Computed values

Within r2SCAN, tetragonal Li10Zn4O9 [P4_2/nmc] is found to have a hole effective mass (harmonic mean over directions) of 2.063 m0. Ag2PbSiO4 [I-4] (at 12 GPa) was studied in HSE06, where its cell parameter a equals 5.993 Å, its cell length c equals 5.836 Å, its ρ_calc equals 8.161 g/cm3, its average nearest-neighbour interatomic distance equals 1.896 Å, its minimum first-shell distance around Pb equals 2.382 Å and its maximum first-shell bond length around lead equals 2.382 Å. orthorhombic SnSSe [I2_12_12_1] was studied in HSE06@PBE, where its theoretical band gap Eg equals 2.46 eV. Measurements on SnSSe (alloy, P-3m1) find a band gap of 1.59 eV (nanostructure, diffuse reflectance). LaTi2B2 [I4/mmm] was studied in PBEsol, where its density of electronic states g(E) within roughly 0.2 eV on either side of the Fermi level equals 0.802 states/eV per atom. PbGe2Br6 [C2/m] was studied in HSE06, where its theoretical band gap Eg equals 3.01 eV. AlNbF8 [Amm2] was studied in DD-r2SCANH, where its theoretical band gap Eg equals 9.93 eV. cubic Ba2UCoS6 [Fm-3m] was studied in HSE06 (remark: doubtful: it includes the strain energy of another functional's geometry), where its E_f equals -1.63 eV/atom. rhombohedral V4TiC5 [R-3m] (at 1.5 GPa) was studied in PBEsol, where its atomic volume equals 8.9 Å³ per atom. Within HSE06, hexagonal UPd2Sn3 [P6/mmm] (remark: not the ground state) is found to have a density of electronic states g(E) within roughly 0.2 eV on either side of the Fermi level of 0.611 states/eV per atom, a DOS spin polarization near EF of 52.62 % and a maximum local spin moment of 2.732 Bohr magnetons. trigonal VSn4S6Se4 [P3m1] was studied in r2SCAN+D3(BJ), where its atomic volume equals 23.2 Å³ per atom. orthorhombic In2Ga3As2P3 [Imm2] was studied in r2SCAN, where its ρ_calc equals 4.854 g/cm3, its average nearest-neighbour interatomic distance equals 2.442 Å, its cell parameter a equals 4.029 Å, its length of lattice vector b equals 4.029 Å, its cell length c equals 28.73 Å and its ⟨d⟩ from the P site to its 4 NNs equals 2.445 Å. monoclinic In3GaTeS3 [Pm] (+1% biaxial strain in the (001) plane) was studied in PBEsol, where its strain energy per atom equals 0.830 meV per atom and its average in-plane stress (σxx + σyy)/2 (tensile > 0) equals 0.603 GPa. Within HSE06+D3(BJ), trigonal Zr2TiVS8 [P-3m1] (at 4 GPa) is found to have an atomic volume of 17.9 Å³ per atom. monoclinic Cs4CdZnGe2 [C2/m] (+1.5% biaxial strain in the (001) plane) was studied in PBEsol, where its atomic volume equals 38.7 Å³ per atom. hexagonal Mg7P3 [P6_3mc] was studied in HSE06, where its density of electronic states g(E) within roughly 0.4 eV on either side of the Fermi level equals 0.278 states/eV per atom. Within MACE-MPA-0 (machine-learned potential), 4H-Ge [P63/mmc] is found to have an atomic volume of 23.5 Å³ per atom. Experimentally, Ge (Fd-3m) has a volume of 22.63 Å³/atom (298 K, diffraction).